First-principles data

compound & space group & theory & result & experiment \\
\hline
cubic Tl2O3 & - & DFT (r2SCAN) & volume per atom 15 Å3/atom & volume 14.62 Å³/atom (diffraction) \\
MgPd9Sn2 & P4/mmm & DFT (r2SCAN) & reflectance at 450 nm 63 %; reflectance at 550 nm 65 %; reflectance at 633 nm 65 %; reflectance at 650 nm 65 % & - \\
orthorhombic Fe6TbGe6 & Cmcm & DFT (r2SCAN) & ⟨q_Bader⟩(Tb) 1.46 e; ⟨q_Bader⟩(Fe) 0.15 e; ⟨q_Bader⟩(Ge) -0.39 e & - \\
tetragonal Ni9Ti2Ge & P4/mmm & DFT (r2SCAN) & ω_p 1.85 eV; root-mean-square Fermi velocity 2.72 ×10⁵ m/s; product of electrical resistivity ρ and carrier mean free path λ 42.9 ×10⁻¹⁶ Ω m²; lowest Drude plasma frequency 1.29 eV; Drude plasma energy (maximum over directions) 2.08 eV; product of resistivity and electron mean free path along the most favourable axis 33.9 ×10⁻¹⁶ Ω m² & - \\